Calculated properties

Crystal  Symmetry  System  Method  Volume [Å³/atom]  measured
ordered Ge₀.₃Si₀.₇  Imm2, No. 44  biaxial ε∥ = -1.6%, (001) plane  GGA-PBEsol  20  -
rutile stannic oxide  P4₂/mnm, No. 136  biaxial ε∥ = -1%, (001) plane  rigid-ion Morse (force field)  12  unstrained SnO2 (P42/mnm): volume 11.92 Å³/atom (diffraction)
LiSbZr2O6  C2/m  -  GGA-PBEsol  16  -
CaAgGaSb₂  P3m1, No. 156  biaxial ε∥ = -0.5%, (101̄0) plane  SevenNet-0 (machine-learned potential)  28  -
SnWO₅  I4mm, No. 107  -  PBEsol+U  19  -
ordered W₀.₅Mo₀.₅  Ama2, No. 40  -  r²SCAN  16  -
Ga6PAs3Sb2  Cm  -  PET-OMAD-S (machine-learned potential)  20  -
In2GaAlO6  P-6m2  +1.2% biaxial strain in the (0001) plane  PBE+D3(BJ)  12  -
Cs₂YAgF₆  Fm3̄m, No. 225  biaxial ε∥ = +1.5%, (110) plane  GGA-PBE  21  -
AuGa3  Amm2  +4.5% biaxial strain in the (001) plane  GGA-PBEsol  18  -
B20 RuGe  -  biaxial ε∥ = -1.5%, (001) plane  GGA-PBEsol  14  -
β-quartz silicon dioxide  -  -  CHGNet 0.3.0 (machine-learned potential)  14  volume 13.23 Å³/atom (diffraction)